Relaxed structures from a DFT study of Pd on Sb's site in Sb2Te3 (R-3m)

They can include metastable forms and reference structures, such as a clean host or a free molecule. Learned potentials proposed many of the starting structures, and made any amorphous part.

A periodic cell (PdSb19Te30, charge -1), relaxed in r2SCAN+rVV10 with forces of up to 0.11 eV/Å left:
50
Lattice="10.7161 -3.7122 0 -4.2864 2.4748 -10.3073 0 14.8487 0" pbc="T T T"
Te -2.148 6.197 -10.262
Te 2.138 6.153 -10.297
Te 6.414 6.19 -10.286
Te 0.197 2.367 -10.143
Te 4.116 2.357 -10.134
Pd 2.141 1.285 -8.526
Sb 0.032 12.39 -8.392
Sb 4.279 12.387 -8.386
Sb -2.063 16.088 -8.382
Sb 6.375 1.265 -8.326
Sb -2.175 8.697 -8.285
Sb 2.124 8.658 -8.331
Sb 6.425 8.708 -8.323
Sb 0.027 4.944 -8.209
Sb 4.216 4.946 -8.235
Te 3.977 0.152 -6.907
Te 0.281 14.977 -6.933
Te 2.125 11.161 -6.666
Te -2.137 3.668 -6.589
Te 2.111 3.709 -6.634
Te 6.393 3.716 -6.588
Te -0.04 7.473 -6.583
Te 4.256 7.463 -6.609
Te -2.146 11.231 -6.61
Te 6.4 11.18 -6.646
Te 6.429 -1.241 -3.744
Te 4.308 2.423 -3.653
Te 8.613 2.4 -3.659
Te 2.149 6.125 -3.679
Te 6.439 6.087 -3.724
Te 0.006 9.855 -3.683
Te 4.287 9.871 -3.689
Te 8.626 9.907 -3.737
Te 2.157 13.632 -3.68
Te 0.088 2.46 -3.604
Sb 8.591 -2.491 -1.982
Sb 6.454 1.232 -1.981
Sb 4.315 4.952 -1.974
Sb 8.51 4.957 -1.978
Sb 2.114 8.634 -1.968
Sb -0.001 12.369 -2.008
Sb 4.274 12.37 -2.017
Sb 2.164 1.247 -1.904
Sb 0.032 4.987 -1.899
Sb 6.432 8.758 -1.93
Te 6.441 11.122 -0.079
Te 4.278 7.405 -0.009
Te 8.557 7.41 -0.028
Te 2.14 11.135 -0.033
Te 0.001 14.848 -0.021

A periodic cell (PdSb19Te30, charge -1, net moment 2 μB), relaxed in r2SCAN+rVV10:
50
Lattice="10.7161 -3.7122 0 -4.2864 2.4748 -10.3073 0 14.8487 0" pbc="T T T"
Te -2.149 6.201 -10.269
Te 2.15 6.177 -10.293
Te 6.429 6.189 -10.284
Te 2.151 13.736 -10.258
Te 0.106 2.408 -10.233
Te 4.171 2.404 -10.217
Pd 2.127 1.213 -8.542
Sb 0.02 12.4 -8.356
Sb 4.288 12.388 -8.357
Sb -2.099 16.069 -8.357
Sb 6.386 1.228 -8.3
Sb 0.012 4.901 -8.298
Sb 4.261 4.923 -8.313
Sb -2.146 8.664 -8.284
Sb 2.138 8.662 -8.323
Sb 6.428 8.68 -8.31
Te 2.123 3.437 -6.857
Te 0.149 14.923 -6.854
Te 4.08 0.095 -6.842
Te -2.151 3.695 -6.605
Te 6.403 3.72 -6.599
Te 0.001 7.422 -6.599
Te 4.246 7.432 -6.616
Te -2.158 11.207 -6.605
Te 2.124 11.182 -6.637
Te 6.417 11.167 -6.63
Te 6.429 -1.218 -3.738
Te 6.439 6.171 -3.67
Te 0.015 9.876 -3.685
Te 4.297 9.889 -3.687
Te 8.609 9.92 -3.721
Te 2.163 13.648 -3.692
Te 8.605 2.449 -3.65
Te 0.059 2.504 -3.627
Te 4.311 2.484 -3.647
Te 2.144 6.133 -3.646
Sb 8.608 -2.459 -2.003
Sb 6.446 1.249 -1.975
Sb 8.544 4.967 -1.957
Sb 2.116 8.645 -1.969
Sb 6.438 8.736 -1.951
Sb 0.003 12.389 -1.999
Sb 4.284 12.384 -2.026
Sb 2.202 1.233 -1.9
Sb -0.032 4.933 -1.865
Sb 4.276 4.97 -1.934
Te -0.004 0.014 -0.029
Te 4.284 7.422 -0.001
Te 8.559 7.431 -0.022
Te 2.135 11.148 -0.024

A periodic cell (PdSb19Te30, charge +1), relaxed in r2SCAN+rVV10 with forces of up to 0.12 eV/Å left:
50
Lattice="10.7161 -3.7122 0 -4.2864 2.4748 -10.3073 0 14.8487 0" pbc="T T T"
Te 2.144 6.165 -10.274
Te -4.264 9.906 -10.258
Te 0.009 9.886 -10.28
Te 4.28 9.909 -10.301
Te 0.14 2.375 -10.205
Te 4.162 2.404 -10.224
Te -2.148 6.215 -10.246
Te 2.153 13.754 -10.239
Pd 2.111 1.215 -8.641
Sb 4.263 12.367 -8.363
Sb -2.139 16.086 -8.353
Sb 6.384 1.256 -8.313
Sb -0.014 4.896 -8.297
Sb 4.295 4.933 -8.33
Sb 2.149 8.643 -8.288
Sb 6.44 8.7 -8.259
Sb 0.022 12.359 -8.325
Sb -2.113 8.657 -8.232
Te 3.973 0.174 -6.908
Te 2.14 3.333 -6.9
Te 0.205 14.959 -6.909
Te -2.179 3.698 -6.593
Te 6.406 3.719 -6.597
Te 0.024 7.39 -6.567
Te 4.27 7.418 -6.599
Te 2.126 11.166 -6.616
Te 6.403 11.195 -6.599
Te -2.134 11.223 -6.549
Te 6.424 -1.202 -3.765
Te 4.299 9.865 -3.714
Te 8.619 9.901 -3.737
Te 2.156 13.624 -3.695
Te 0.059 2.502 -3.611
Te 4.28 2.527 -3.644
Te 8.601 2.469 -3.62
Te 2.153 6.14 -3.63
Te 6.456 6.181 -3.644
Te 0.023 9.852 -3.644
Sb 4.283 12.373 -2.065
Sb 8.589 -2.482 -2.012
Sb 2.134 1.241 -1.961
Sb 6.412 1.264 -1.983
Sb 6.44 8.669 -2.019
Sb 0.011 12.363 -1.96
Sb -0.004 5.007 -1.874
Sb 4.27 4.963 -1.883
Sb 8.568 4.962 -1.898
Sb 2.139 8.673 -1.941
Te -0.007 0.023 -0.024
Te 2.148 11.156 -0.015

A periodic cell (PdSb19Te30, charge -2, net moment 1 μB), relaxed in r2SCAN+rVV10:
50
Lattice="10.7161 -3.7122 0 -4.2864 2.4748 -10.3073 0 14.8487 0" pbc="T T T"
Te -2.141 6.185 -10.272
Te 6.412 6.178 -10.301
Te 0.156 2.384 -10.188
Te 4.139 2.372 -10.158
Pd 2.147 1.304 -8.402
Sb 0.02 12.418 -8.383
Sb 4.294 12.405 -8.36
Sb -2.064 16.066 -8.371
Sb 6.381 1.238 -8.32
Sb 4.229 4.94 -8.26
Sb -2.178 8.689 -8.305
Sb 2.129 8.673 -8.348
Sb 6.418 8.684 -8.347
Sb 0.033 4.936 -8.236
Te 4.068 0.097 -6.851
Te 0.191 14.931 -6.879
Te 2.119 3.615 -6.715
Te 2.122 11.175 -6.666
Te 6.412 11.158 -6.658
Te -2.136 3.674 -6.606
Te 6.395 3.714 -6.595
Te 4.242 7.449 -6.616
Te -0.03 7.461 -6.599
Te -2.169 11.202 -6.628
Te 6.426 -1.241 -3.722
Te 8.614 2.411 -3.671
Te 2.137 6.095 -3.674
Te 6.439 6.12 -3.702
Te 0.012 9.864 -3.714
Te 4.285 9.882 -3.688
Te 8.608 9.93 -3.728
Te 2.158 13.649 -3.686
Te 4.329 2.428 -3.648
Te 0.079 2.471 -3.619
Sb 8.606 -2.453 -1.974
Sb 6.471 1.229 -1.972
Sb 4.309 4.964 -1.979
Sb 8.519 4.966 -1.982
Sb 2.107 8.621 -2.002
Sb -0.006 12.388 -2.038
Sb 4.274 12.392 -1.996
Sb 2.226 1.234 -1.859
Sb -0.03 4.909 -1.882
Sb 6.43 8.818 -1.902
Te 6.435 3.694 0
Te 4.276 7.417 -0.015
Te 8.553 7.422 -0.038
Te 2.127 11.13 -0.04
Te 6.437 11.213 -0.015
Te 0.001 14.846 -0.029

A periodic cell (PdSb19Te30, net moment 1 μB), relaxed in r2SCAN+rVV10:
50
Lattice="10.7161 -3.7122 0 -4.2864 2.4748 -10.3073 0 14.8487 0" pbc="T T T"
Te -2.148 6.209 -10.258
Te 2.141 6.161 -10.293
Te 6.427 6.183 -10.284
Te -0.007 9.885 -10.305
Te 0.174 2.374 -10.154
Te 4.128 2.373 -10.158
Pd 2.134 1.255 -8.569
Sb 0.02 12.375 -8.363
Sb 4.278 12.371 -8.385
Sb -2.094 16.092 -8.371
Sb 6.38 1.258 -8.319
Sb 4.265 4.941 -8.281
Sb -2.154 8.674 -8.28
Sb 2.128 8.656 -8.322
Sb 6.425 8.694 -8.29
Sb 0.002 4.935 -8.247
Te 3.999 0.146 -6.897
Te 0.246 14.97 -6.924
Te 2.122 3.53 -6.776
Te 2.127 11.161 -6.652
Te -2.156 3.683 -6.585
Te 6.4 3.721 -6.59
Te -0.014 7.44 -6.575
Te 4.255 7.445 -6.603
Te -2.148 11.228 -6.588
Te 6.401 11.173 -6.629
Te 6.43 -1.225 -3.745
Te 8.615 2.423 -3.653
Te 4.303 2.469 -3.653
Te 2.151 6.128 -3.666
Te 6.446 6.128 -3.697
Te 0.002 9.869 -3.675
Te 4.288 9.89 -3.684
Te 8.608 9.908 -3.722
Te 2.157 13.632 -3.686
Te 0.081 2.475 -3.612
Sb 8.588 -2.484 -1.996
Sb 2.152 1.241 -1.951
Sb 6.449 1.245 -1.984
Sb 8.533 4.955 -1.97
Sb 2.12 8.675 -1.965
Sb -0.004 12.38 -1.985
Sb 4.274 12.376 -2.018
Sb 0.042 5 -1.9
Sb 4.308 4.953 -1.944
Sb 6.43 8.725 -1.945
Te 0.001 0.012 -0.022
Te 8.555 7.42 -0.022
Te 2.138 11.143 -0.032
Te 6.442 11.177 -0.029

A periodic cell (PdSb19Te30, charge -1), relaxed in r2SCAN+rVV10:
50
Lattice="10.7161 -3.7122 0 -4.2864 2.4748 -10.3073 0 14.8487 0" pbc="T T T"
Te 2.134 6.135 -10.303
Te -2.137 6.18 -10.269
Te 6.403 6.171 -10.295
Te 0.214 2.347 -10.119
Te 4.109 2.335 -10.124
Pd 2.159 1.19 -8.596
Sb 0.028 12.367 -8.376
Sb 4.298 12.367 -8.388
Sb -2.049 16.078 -8.38
Sb 6.39 1.246 -8.327
Sb 2.121 8.638 -8.325
Sb -2.18 8.669 -8.317
Sb 6.414 8.691 -8.315
Sb 0.046 4.92 -8.184
Sb 4.214 4.902 -8.238
Te 3.992 0.138 -6.922
Te 0.305 14.98 -6.95
Te 2.127 11.138 -6.667
Te -2.136 3.654 -6.579
Te 6.392 3.698 -6.593
Te 4.261 7.45 -6.62
Te -0.052 7.476 -6.59
Te -2.149 11.211 -6.623
Te 6.397 11.164 -6.64
Te 2.116 3.784 -6.549
Te 6.438 -1.262 -3.732
Te 4.325 2.399 -3.654
Te 8.623 2.379 -3.662
Te 2.157 6.144 -3.677
Te 6.437 6.054 -3.748
Te -0.004 9.85 -3.673
Te 4.279 9.871 -3.673
Te 8.621 9.887 -3.727
Te 2.156 13.603 -3.678
Te 0.094 2.425 -3.606
Sb 8.592 -2.52 -1.992
Sb 6.472 1.211 -1.974
Sb 4.328 4.927 -1.991
Sb 8.505 4.935 -2.004
Sb 2.115 8.628 -1.952
Sb -0.009 12.344 -1.982
Sb 4.271 12.349 -2.005
Sb 2.169 1.219 -1.935
Sb 0.067 4.975 -1.915
Sb 6.426 8.735 -1.924
Te 6.452 11.082 -0.096
Te 4.275 7.388 -0.009
Te 8.552 7.393 -0.031
Te 2.143 11.128 -0.027
Te 0.011 14.835 -0.014

A periodic cell (PdSb19Te30, charge -3), relaxed in r2SCAN+rVV10:
50
Lattice="10.7161 -3.7122 0 -4.2864 2.4748 -10.3073 0 14.8487 0" pbc="T T T"
Te -0.004 9.904 -10.302
Te -2.124 13.636 -10.295
Sb 4.259 4.889 -8.355
Sb 2.122 8.634 -8.371
Sb -2.157 8.652 -8.352
Sb 6.421 8.704 -8.332
Sb 0.026 12.423 -8.325
Sb 4.313 12.44 -8.262
Sb 6.349 1.164 -8.242
Sb 0.121 4.774 -8.2
Sb -1.901 16.065 -8.231
Pd 0.722 2.02 -8.007
Te 4.208 0.037 -6.706
Te 4.251 7.392 -6.689
Te -2.178 11.166 -6.655
Te -2.164 3.735 -6.56
Te 2.229 3.719 -6.558
Te 6.408 3.714 -6.622
Te -0.043 7.479 -6.641
Te 2.124 11.146 -6.647
Te 6.374 11.116 -6.622
Te 0.046 14.776 -6.522
Te 6.447 -1.284 -3.755
Te 4.31 2.448 -3.668
Te -0.003 2.479 -3.688
Te 8.63 2.474 -3.716
Te 2.165 6.199 -3.659
Te 6.447 6.162 -3.691
Te 0.022 9.902 -3.685
Te 4.311 9.857 -3.707
Te 8.593 9.886 -3.68
Te 2.172 13.597 -3.704
Sb 8.609 -2.478 -1.971
Sb 6.509 1.218 -2.02
Sb 2.119 1.264 -1.951
Sb 4.263 4.954 -1.995
Sb 8.525 4.956 -2.004
Sb 2.143 8.646 -1.974
Sb 4.323 12.34 -2.017
Sb 0.011 12.382 -1.992
Sb 6.441 8.76 -1.895
Sb -0.05 4.908 -1.845
Te 4.348 -0.013 -0.203
Te 0.007 0.004 -0.013
Te 8.536 -0.037 -0.012
Te 2.142 3.71 -0.018
Te 6.432 3.67 -0.021
Te -0.002 7.437 -0.018
Te 8.563 7.422 -0.021
Te 6.435 11.179 -0.036

A periodic cell (PdSb19Te30, charge -3), relaxed in r2SCAN+rVV10 with forces of up to 0.10 eV/Å left:
50
Lattice="10.7161 -3.7122 0 -4.2864 2.4748 -10.3073 0 14.8487 0" pbc="T T T"
Te -2.153 6.195 -10.288
Te 4.15 2.361 -10.171
Te 2.162 13.78 -10.218
Sb 6.442 8.65 -8.369
Sb 2.15 8.669 -8.357
Sb 0.033 12.408 -8.378
Sb -2.026 16.016 -8.356
Sb 6.448 1.175 -8.255
Sb 0.09 4.88 -8.286
Sb 4.231 4.899 -8.279
Sb -2.158 8.661 -8.328
Sb 4.349 12.394 -8.289
Pd 2.319 0.996 -8.16
Te 2.136 3.373 -6.877
Te 0.121 14.881 -6.82
Te 4.314 -0.018 -6.654
Te 6.459 11.122 -6.658
Te -2.099 3.695 -6.616
Te 6.408 3.725 -6.596
Te -0.013 7.443 -6.637
Te 4.233 7.446 -6.629
Te -2.174 11.189 -6.641
Te 2.126 11.19 -6.64
Te 6.452 -1.244 -3.698
Te 4.335 2.447 -3.671
Te 0.027 2.531 -3.653
Te 8.604 2.466 -3.671
Te 2.112 6.107 -3.656
Te 6.417 6.182 -3.697
Te 0.029 9.896 -3.73
Te 4.312 9.887 -3.713
Te 8.607 9.952 -3.723
Te 2.161 13.656 -3.7
Sb 8.629 -2.449 -1.974
Sb 4.287 4.954 -1.998
Sb 8.537 4.957 -2.01
Sb 2.112 8.597 -2.014
Sb 0.02 12.406 -2.038
Sb 4.34 12.35 -1.984
Sb 2.262 1.205 -1.867
Sb 6.495 1.212 -1.942
Sb 6.465 8.815 -1.898
Sb -0.097 4.832 -1.805
Te 0.005 0.009 -0.029
Te 4.325 -0.018 -0.025
Te 6.451 3.722 -0.009
Te 10.701 3.716 -0.01
Te 4.285 7.428 -0.03
Te 8.562 7.459 -0.029
Te 2.138 11.137 -0.036

A periodic cell (PdSb19Te30, charge -3), relaxed in r2SCAN+rVV10 with forces of up to 0.12 eV/Å left:
50
Lattice="10.7161 -3.7122 0 -4.2864 2.4748 -10.3073 0 14.8487 0" pbc="T T T"
Te -2.164 6.204 -10.284
Te 4.143 2.376 -10.175
Te 2.149 13.79 -10.223
Sb 2.125 8.683 -8.356
Sb 6.421 8.666 -8.366
Sb 0.023 12.428 -8.388
Sb -2.053 16.032 -8.365
Sb 6.433 1.194 -8.256
Sb 0.067 4.895 -8.285
Sb 4.218 4.918 -8.283
Sb -2.179 8.681 -8.322
Sb 4.327 12.401 -8.312
Pd 2.295 1.041 -8.208
Te 2.121 3.397 -6.878
Te 0.109 14.898 -6.838
Te 4.281 -0.005 -6.685
Te 6.437 11.14 -6.663
Te 2.105 11.204 -6.653
Te -2.119 3.703 -6.618
Te 6.39 3.736 -6.593
Te -0.032 7.457 -6.631
Te 4.215 7.457 -6.631
Te -2.195 11.208 -6.646
Te 6.432 -1.231 -3.708
Te 4.323 2.456 -3.667
Te 8.591 2.469 -3.672
Te 2.101 6.119 -3.661
Te 6.402 6.183 -3.703
Te 0.009 9.91 -3.742
Te 4.289 9.904 -3.717
Te 8.587 9.964 -3.727
Te 2.147 13.67 -3.695
Te 0.023 2.538 -3.645
Sb 8.619 -2.436 -1.995
Sb 4.277 4.967 -2.004
Sb 8.521 4.971 -2.02
Sb 2.093 8.607 -2.026
Sb 0.007 12.415 -2.038
Sb 4.32 12.365 -1.996
Sb 6.486 1.223 -1.941
Sb 6.449 8.835 -1.896
Sb 2.261 1.216 -1.848
Sb -0.108 4.843 -1.799
Te 10.701 -3.688 -0.032
Te 4.323 -0.014 -0.009
Te 6.435 3.732 -0.013
Te 10.685 3.729 -0.012
Te 4.264 7.441 -0.03
Te 8.541 7.465 -0.036
Te 2.12 11.15 -0.04

A periodic cell (PdSb37Te57, charge -3), relaxed in r2SCAN+rVV10:
95
Lattice="-4.2864 9.8991 -10.3073 -15.0026 3.7122 0 -4.2864 12.3739 10.3073" pbc="T T T"
Te -19.269 13.602 -10.277
Sb -8.566 12.337 -8.354
Sb -17.144 12.371 -8.345
Sb -12.861 12.355 -8.325
Te -4.277 7.404 -6.661
Te -6.418 11.113 -6.654
Te -17.135 14.83 -6.656
Te -12.845 14.842 -6.652
Te -14.982 11.136 -6.641
Te -10.695 11.131 -6.646
Te -8.545 14.844 -6.617
Te -10.761 13.636 -3.65
Te -6.386 6.147 -3.625
Te -10.677 6.182 -3.612
Te -17.135 9.925 -3.586
Te -12.834 9.897 -3.606
Te -8.565 9.898 -3.645
Te -4.269 9.906 -3.625
Te -15.008 13.606 -3.594
Te -6.401 13.631 -3.624
Te -17.115 17.316 -3.609
Te -12.878 17.299 -3.635
Te -8.53 17.311 -3.598
Sb -8.586 12.416 -1.985
Sb -12.853 19.73 -1.992
Sb -8.567 19.796 -1.953
Sb -12.815 4.95 -1.946
Sb -8.499 4.996 -1.909
Sb -14.967 8.67 -1.916
Sb -10.65 8.685 -1.935
Sb -6.366 8.669 -1.925
Sb -17.095 12.38 -1.921
Sb -12.786 12.35 -1.871
Sb -19.248 16.076 -1.894
Sb -10.719 16.061 -1.895
Sb -6.405 16.077 -1.916
Sb -17.139 19.773 -1.911
Sb -4.256 5.107 -1.792
Sb -15.087 16.023 -1.845
Te -6.43 11.128 -0.197
Te -10.697 3.706 0.02
Te -6.411 3.71 0.03
Te -2.119 3.718 0.028
Te -12.838 7.421 0.023
Te -8.534 7.439 0.041
Te -4.296 7.503 0.035
Te -14.992 11.141 0.029
Te -10.668 11.123 0.004
Te -12.823 14.823 0.039
Te -8.554 14.825 0
Te -10.704 18.547 0.014
Te -14.973 18.553 0.048
Te -21.416 22.264 0.037
Te -17.125 22.258 0.044
Te -12.845 22.262 0.028
Te -17.189 14.811 0.06
Te -19.274 18.527 0.063
Sb -15 6.175 1.971
Sb -10.696 6.217 1.993
Sb -6.395 6.222 2.046
Sb -12.823 9.877 1.985
Sb -10.716 13.593 1.974
Sb -17.189 17.252 2.014
Sb -12.885 17.281 1.974
Sb -8.558 17.274 1.979
Sb -19.316 20.998 1.999
Sb -15.023 20.993 1.986
Sb -10.719 20.996 1.962
Sb -17.147 9.989 2.072
Sb -15.097 13.527 2.082
Sb -8.305 9.879 2.177
Sb -6.318 13.398 2.176
Pd -5.65 10.65 2.251
Te -14.99 8.658 3.643
Te -10.767 8.638 3.681
Te -17.168 12.379 3.664
Te -12.821 12.361 3.665
Te -14.987 16.058 3.69
Te -10.699 16.05 3.662
Te -6.436 16.116 3.69
Te -17.13 19.771 3.672
Te -12.838 19.76 3.662
Te -6.334 8.58 3.832
Te -8.585 12.369 3.775
Te -19.172 16.021 3.767
Te -14.962 11.117 6.713
Te -10.721 11.114 6.691
Te -6.409 11.136 6.681
Te -17.104 14.834 6.695
Te -12.841 14.853 6.697
Te -8.552 14.869 6.713
Te -19.271 18.587 6.702
Sb -10.655 13.638 8.347
Sb -14.941 13.609 8.39
Sb -6.435 13.662 8.382

A periodic cell (PdSb37Te57, charge -2, net moment 1 μB), relaxed in r2SCAN+rVV10:
95
Lattice="-4.2864 9.8991 -10.3073 -15.0026 3.7122 0 -4.2864 12.3739 10.3073" pbc="T T T"
Te -19.29 13.626 -10.284
Sb -17.158 12.395 -8.339
Sb -12.862 12.398 -8.34
Sb -8.581 12.391 -8.343
Te -10.708 11.166 -6.65
Te -6.432 11.164 -6.655
Te -17.146 14.871 -6.654
Te -12.837 14.874 -6.651
Te -4.282 7.437 -6.639
Te -14.994 11.169 -6.643
Te -8.575 14.883 -6.643
Te -10.718 6.204 -3.638
Te -6.413 6.222 -3.62
Te -17.144 9.925 -3.626
Te -12.851 9.923 -3.638
Te -8.553 9.939 -3.608
Te -4.281 9.926 -3.62
Te -15.01 13.628 -3.607
Te -10.666 13.6 -3.598
Te -6.423 13.625 -3.589
Te -17.156 17.309 -3.58
Te -12.878 17.303 -3.624
Te -8.561 17.331 -3.622
Sb -12.87 4.965 -1.967
Sb -8.545 4.976 -1.963
Sb -14.993 8.671 -1.968
Sb -10.693 8.693 -1.954
Sb -6.399 8.707 -1.913
Sb -17.121 12.394 -1.929
Sb -12.814 12.401 -1.937
Sb -19.282 16.102 -1.902
Sb -15.064 16.051 -1.854
Sb -10.706 16.072 -1.924
Sb -6.425 16.112 -1.921
Sb -17.136 19.819 -1.921
Sb -12.867 19.776 -1.947
Sb -8.59 19.817 -1.949
Sb -4.273 5.124 -1.838
Sb -8.475 12.352 -1.834
Te -10.716 3.723 0.005
Te -6.427 3.713 -0.015
Te -2.144 3.725 -0.004
Te -12.854 7.434 0.007
Te -8.567 7.434 0.006
Te -4.284 7.507 0.029
Te -14.992 11.138 0.009
Te -10.706 11.147 0.016
Te -12.841 14.849 0.039
Te -8.569 14.856 0.039
Te -19.292 18.57 0.05
Te -15.007 18.576 0.04
Te -10.722 18.565 0.038
Te -21.434 22.289 0.034
Te -17.148 22.285 0.028
Te -12.862 22.28 0.018
Te -6.283 11.058 0.144
Te -17.279 14.773 0.15
Pd -4.283 9.972 1.923
Sb -15.02 6.209 1.962
Sb -10.712 6.199 1.977
Sb -6.42 6.231 1.984
Sb -12.849 9.896 1.989
Sb -8.516 9.9 1.988
Sb -17.161 9.951 1.983
Sb -15.061 13.575 2.007
Sb -10.713 13.596 2.008
Sb -12.898 17.31 1.993
Sb -8.585 17.319 1.994
Sb -15.027 21.041 1.988
Sb -10.729 21.035 1.977
Sb -19.296 21.057 1.984
Sb -6.391 13.603 2.06
Sb -17.217 17.316 2.07
Te -6.223 8.764 3.464
Te -17.345 12.476 3.454
Te -19.291 16.021 3.593
Te -15.004 8.697 3.655
Te -10.694 8.658 3.658
Te -8.55 12.347 3.699
Te -12.859 12.357 3.682
Te -15.021 16.063 3.691
Te -10.717 16.082 3.68
Te -6.425 16.102 3.692
Te -17.147 19.832 3.694
Te -12.862 19.808 3.667
Te -19.297 18.56 6.647
Te -15.013 11.147 6.691
Te -10.728 11.103 6.678
Te -6.429 11.136 6.682
Te -17.158 14.849 6.673
Te -12.859 14.853 6.667
Te -8.57 14.852 6.676
Sb -10.665 13.65 8.33
Sb -6.458 13.654 8.343
Sb -14.993 13.628 8.359

A periodic cell (PdSb37Te57, net moment 1 μB), relaxed in r2SCAN+rVV10:
95
Lattice="-4.2864 9.8991 -10.3073 -15.0026 3.7122 0 -4.2864 12.3739 10.3073" pbc="T T T"
Te -4.288 9.903 -10.297
Sb -17.158 12.374 -8.338
Sb -12.865 12.37 -8.348
Sb -8.578 12.361 -8.346
Te -4.287 7.422 -6.653
Te -14.99 11.145 -6.657
Te -10.704 11.136 -6.663
Te -6.429 11.139 -6.66
Te -8.572 14.846 -6.673
Te -17.143 14.854 -6.658
Te -12.832 14.858 -6.677
Te -17.143 9.9 -3.653
Te -12.859 17.296 -3.659
Te -10.718 6.183 -3.65
Te -6.422 6.189 -3.636
Te -12.844 9.905 -3.639
Te -8.552 9.906 -3.631
Te -4.287 9.905 -3.649
Te -14.988 13.604 -3.633
Te -10.665 13.592 -3.599
Te -6.421 13.612 -3.623
Te -17.151 17.302 -3.611
Te -8.568 17.313 -3.618
Sb -12.862 4.951 -1.97
Sb -8.563 4.952 -1.964
Sb -14.985 8.651 -1.972
Sb -10.695 8.661 -1.962
Sb -17.133 12.36 -1.979
Sb -8.568 19.805 -1.956
Sb -4.271 5.001 -1.93
Sb -6.406 8.666 -1.949
Sb -12.848 12.363 -1.924
Sb -8.556 12.374 -1.95
Sb -19.288 16.088 -1.944
Sb -15.008 16.067 -1.94
Sb -10.68 16.087 -1.897
Sb -6.411 16.101 -1.931
Sb -17.145 19.801 -1.928
Sb -12.857 19.797 -1.947
Te -10.715 3.71 -0.001
Te -6.424 3.703 -0.017
Te -2.14 3.701 -0.019
Te -12.853 7.42 -0.004
Te -8.563 7.42 -0.003
Te -4.279 7.477 0.002
Te -15 11.125 -0.012
Te -10.704 11.129 0.008
Te -12.85 14.835 0.023
Te -8.575 14.836 0.025
Te -19.296 18.549 0.024
Te -15.012 18.558 0.013
Te -10.724 18.552 0.025
Te -21.434 22.268 0.023
Te -17.15 22.269 0.012
Te -12.869 22.259 0
Te -17.292 14.753 0.133
Te -6.259 11.023 0.153
Pd -4.279 9.904 1.719
Sb -6.421 6.176 1.933
Sb -17.176 9.897 1.929
Sb -15.016 6.187 1.96
Sb -10.722 6.183 1.965
Sb -12.865 9.885 1.976
Sb -8.547 9.897 1.951
Sb -15.035 13.591 1.974
Sb -10.726 13.588 2.004
Sb -6.411 13.574 2.019
Sb -17.186 17.316 2.021
Sb -12.886 17.305 1.985
Sb -8.582 17.306 1.987
Sb -19.302 21.029 1.98
Sb -15.024 21.018 1.977
Sb -10.727 21.027 1.971
Te -6.157 8.786 3.4
Te -17.417 12.507 3.365
Te -19.285 15.89 3.49
Te -15.021 8.687 3.635
Te -10.704 8.653 3.637
Te -12.88 12.345 3.677
Te -8.566 12.341 3.678
Te -15.023 16.058 3.669
Te -10.724 16.079 3.672
Te -6.421 16.077 3.674
Te -17.154 19.804 3.688
Te -12.86 19.794 3.656
Te -19.301 18.538 6.643
Te -15.019 11.141 6.678
Te -10.727 11.107 6.667
Te -6.433 11.122 6.671
Te -17.163 14.838 6.664
Te -12.87 14.845 6.661
Te -8.579 14.837 6.66
Sb -14.999 13.619 8.35
Sb -10.7 13.612 8.327
Sb -6.438 13.614 8.335

A periodic cell (PdSb37Te57, charge -1), relaxed in r2SCAN+rVV10:
95
Lattice="-4.2864 9.8991 -10.3073 -15.0026 3.7122 0 -4.2864 12.3739 10.3073" pbc="T T T"
Te -4.286 9.903 -10.288
Sb -17.152 12.401 -8.341
Sb -12.853 12.399 -8.329
Sb -8.577 12.367 -8.34
Te -4.281 7.429 -6.618
Te -10.702 11.143 -6.632
Te -6.432 11.145 -6.63
Te -14.985 11.161 -6.624
Te -17.144 14.857 -6.624
Te -12.816 14.891 -6.629
Te -8.565 14.86 -6.641
Te -10.714 6.179 -3.667
Te -6.416 6.194 -3.663
Te -17.135 9.914 -3.659
Te -12.845 9.9 -3.656
Te -8.554 9.899 -3.651
Te -14.966 13.599 -3.652
Te -4.273 9.91 -3.649
Te -10.655 13.581 -3.613
Te -6.411 13.601 -3.627
Te -17.143 17.298 -3.633
Te -12.86 17.278 -3.621
Te -8.574 17.299 -3.632
Sb -12.873 4.947 -1.977
Sb -8.555 4.955 -1.973
Sb -15.012 8.63 -1.984
Sb -10.714 8.657 -1.958
Sb -17.126 12.375 -1.951
Sb -8.562 12.364 -1.959
Sb -14.969 16.071 -1.979
Sb -8.593 19.79 -1.979
Sb -4.284 5.046 -1.894
Sb -6.413 8.665 -1.942
Sb -12.85 12.336 -1.901
Sb -19.273 16.086 -1.923
Sb -10.663 16.052 -1.855
Sb -6.422 16.089 -1.916
Sb -17.142 19.8 -1.936
Sb -12.886 19.772 -1.924
Te -4.271 7.388 -0.064
Te -10.713 3.713 0.004
Te -6.418 3.688 -0.027
Te -2.137 3.683 -0.023
Te -12.849 7.421 0.012
Te -8.561 7.411 -0.002
Te -14.989 11.133 0.013
Te -10.701 11.125 0.018
Te -12.848 14.834 0.04
Te -8.56 14.819 0.046
Te -19.293 18.549 0.044
Te -15.015 18.545 0.021
Te -10.726 18.551 0.03
Te -21.43 22.268 0.03
Te -17.145 22.275 0.022
Te -12.848 22.272 -0.007
Te -6.213 11.01 0.202
Te -17.343 14.734 0.202
Pd -4.277 9.882 1.749
Sb -6.404 6.209 1.943
Sb -15.012 6.201 1.961
Sb -10.713 6.21 1.993
Sb -17.167 9.905 1.966
Sb -12.84 9.899 2.017
Sb -8.492 9.913 1.973
Sb -15.064 13.586 1.971
Sb -10.711 13.583 2.033
Sb -12.877 17.305 2.01
Sb -8.562 17.309 2.008
Sb -15.007 21.024 1.98
Sb -10.711 21.037 1.99
Sb -19.272 21.071 1.979
Sb -6.338 13.596 2.127
Sb -17.214 17.302 2.106
Te -6.128 8.797 3.385
Te -17.442 12.506 3.397
Te -10.69 8.645 3.701
Te -15.027 8.692 3.681
Te -8.546 12.32 3.73
Te -12.888 12.353 3.716
Te -15.026 16.059 3.714
Te -10.716 16.066 3.713
Te -6.43 16.116 3.721
Te -17.125 19.837 3.707
Te -12.854 19.799 3.693
Te -19.278 16.148 3.776
Te -10.73 11.081 6.644
Te -6.436 11.067 6.631
Te -17.157 14.831 6.635
Te -12.862 14.836 6.627
Te -8.568 14.76 6.579
Te -19.286 18.568 6.606
Te -15.027 11.134 6.653
Sb -14.999 13.61 8.343
Sb -10.671 13.626 8.284
Sb -6.473 13.605 8.282
